| Compound | Symmetry | System | Theory | Remark | Result | lab value |
|---|---|---|---|---|---|---|
| Ba2SnRuO6 | Fm-3m, no. 225 | - | SevenNet-l3i5 (machine-learned potential) | - | incompressibility 149 GPa | - |
| SrSe | Fm-3m | +1.2% shear strain between [001] and [110] | GW (G0W0@PBE) | - | computed bandgap energy 3.4 eV | unstrained SrSe (NaCl structure, Fm-3m): band gap = 3.81 eV (2 K, indirect, X-Gamma) |
| CoNiSi4 | R-3m, no. 166 | - | GFN1-xTB (tight binding) | - | volume 14 Å³ per atom | - |
| HfTiO4 | I41/a, no. 88 | - | DFT-HSE06 | - | computed bandgap energy 4.9 eV | HfTiO4 (orthorhombic, Pbcn): optical gap = 3.42 eV (film, annealed, indirect allowed transition, XPS Hf:Ti 0.38:0.62, optical absorption) |
| Lu2Ni3Si5 | Ibam | +2% uniaxial strain along [010], other dimensions held | DFT-PBE | - | average nearest-neighbor distance ⟨d_NN⟩ 2.403 Å; minimum first-shell distance around Si 2.253 Å; first-shell Si bond distance (max.) 2.591 Å | - |
| Ga3Al2P2As3 | Imm2, no. 44 | - | DFT-PBE | - | average electron effective mass 0.09 mₑ | - |
| MnFeTi4O8 | F-43m, no. 216 | +2% biaxial strain parallel to (001) | DFT-PBEsol | - | volume 11 Å³ per atom | - |
| ScInCS | P3m1 | - | RPBE | doubtful | reciprocal of the direction-averaged inverse hole effective mass 0.371 mₑ | - |
| CoNi3Si8 | C2/m | -1% biaxial strain in the (100) plane | vdW-DF-C09 | - | density of electronic states g(E) within roughly 0.4 eV on either side of the Fermi level 0.203 states/eV per atom; strain-induced change in total energy 2.471 meV atom⁻¹; average in-plane stress (tensile positive) -3.229 GPa | - |
| LaPt3B | Pm-3m, no. 221 | at a pressure of 4 GPa | DFT-PBEsol | - | density of electronic states g(E) within roughly 0.2 eV on either side of the Fermi level 0.740 states/eV per atom | - |
| Mg6S4SeTe | P3m1 | - | HSE06+D3(BJ)-ATM | - | computed direct gap E_g,dir 2.097 eV | - |
| ScIn3O6 | R3, no. 146 | - | DFT-PBEsol | - | computed bandgap energy 2.1 eV | - |
| Ga5P3As2 | R3m, no. 160 | - | GFN1-xTB (tight binding) | - | volume 23 Å³ per atom | - |
| spinel CoFe2O4 | - | - | rigid-ion Morse (force field) | - | volume 10 Å³ per atom | - |
| PdNi7Ge4Si4 | Pm | -0.8% uniaxial strain along [001] | PET-MAD-S 1.6 (machine-learned potential) | - | strain-induced change in total energy 0.284 meV atom⁻¹; stress along the uniaxial loading direction (positive for tension) -0.903 GPa | - |
| Li2TaNbO6 | R3, no. 146 | [1-100] axis strained uniaxially by +1.5% | HSE06@PBE | - | computed direct gap E_g,dir 5.437 eV | - |
| MgZnO2 | Pmc21 | - | DFT-r2SCAN | - | ΔE_f -2.3 eV per atom | - |
| Ta4Ag | I4/mmm, no. 139 | - | EAM (force field) | - | G_Hill 59.35 GPa; modulus of elasticity (Hill average) 160.0 GPa; single-crystal elastic constant C11 228.0 GPa; single-crystal elastic constant C12 150.6 GPa; single-crystal elastic constant C13 151.8 GPa; single-crystal elastic constant C33 216.5 GPa | - |
| ZrWSi4 | F222, no. 22 | - | DFT-PBE | - | density 7.093 g/cm^3; average nearest-neighbor distance ⟨d_NN⟩ 2.559 Å; lattice parameter along the a axis 4.849 Å; unit-cell edge length b 8.616 Å; unit-cell parameter c 8.683 Å; average distance from the Zr site to its 14 nearest neighbors 2.908 Å | - |
| W4Se7Te | P3m1, no. 156 | -2.4% biaxial strain parallel to (0001) | PBE+D3(BJ) | - | volume 20 Å³ per atom | - |
| C | R-3m, no. 166 | - | r2SCAN+rVV10 | - | volume 9 Å³ per atom | C (Fd-3m): volume = 5.67 Å³/atom (diffraction) |
| alpha-LiFeO2-type LiInO2 | - | under biaxial strain of -3.6% in the (001) plane, other dimensions fixed | DFT-PBEsol | without LO-TO splitting | highest optical phonon frequency at Γ 659 cm⁻¹ | - |
| Zr3HfO8 | Pmmm, no. 47 | - | DFT-PBEsol | doubtful | reciprocal of the direction-averaged inverse hole effective mass 0.701 mₑ | - |
| MgAl2SnO6 | R32, no. 155 | at a pressure of 12 GPa | DFT-r2SCAN | - | lattice parameter along the a axis 5.016 Å; unit-cell parameter c 12.40 Å; density 5.400 g/cm^3; average nearest-neighbor distance ⟨d_NN⟩ 1.876 Å; minimum first-shell distance around Al 1.834 Å; first-shell Al bond distance (max.) 1.894 Å | - |
| Al4PAs3 | P-43m, no. 215 | [001] axis strained uniaxially by -1% | DFT-PBEsol | without LO-TO splitting | highest optical phonon frequency at Γ 397 cm⁻¹ | - |
| Ge2SSe | Pmn21, no. 31 | -1% biaxial strain parallel to (010) | GLLB-SC | - | average electron effective mass 0.30 mₑ | - |
| cubic BaTiO3 | Pm-3m, no. 221 | - | DFT-PBE | - | structural energy difference relative to the Amm2 form 14.22 meV atom⁻¹ | - |
| GeSc2Se2Te2 | Imm2 | - | PET-MAD-S 1.6+D3(BJ) (machine-learned potential) | - | volume 26 Å³ per atom | - |
| In2GaAlO6 | P-6m2, no. 187 | at a pressure of 8 GPa | DFT (LDA) | - | computed direct gap E_g,dir 2.655 eV | - |
| ZnSiN2 | P3m1, no. 156 | - | MACE-MPA-0 (machine-learned potential) | - | single-crystal elastic constant C44 63.24 GPa; Poisson's ratio (Voigt–Reuss–Hill average) 0.276; speed of sound (longitudinal, polycrystalline) 7.784 km/s; shear sound speed (polycrystalline) 4.331 km/s; Debye temperature Θ_D from the average sound velocity 648.5 K | - |
| VMn2Hf | Fm-3m, no. 225 | - | MACE-MPA-0 (machine-learned potential) | without LO-TO splitting | highest optical phonon frequency at Γ 241 cm⁻¹ | - |
| InGa3Se4 | Cm, no. 8 | -0.8% biaxial strain parallel to (100) | PET-MAD-S 1.6+D3(BJ) (machine-learned potential) | - | volume 25 Å³ per atom | - |